ScTe (P63/mmc) by optB86b-vdW => volume 25.0 Å³/atom [experiment: volume 24.71 Å³/atom (293 K, diffraction)]
hexagonal MoRu3 (P63/mmc) by PBEsol => phonon resistivity ρ_ph perpendicular to c at room temperature 25.44 uOhm cm, c-axis resistivity due to electron-phonon scattering at room temperature 12.52 uOhm cm, electron-phonon mass enhancement parameter λ 0.650, electron MFP at room temperature 4.238 nm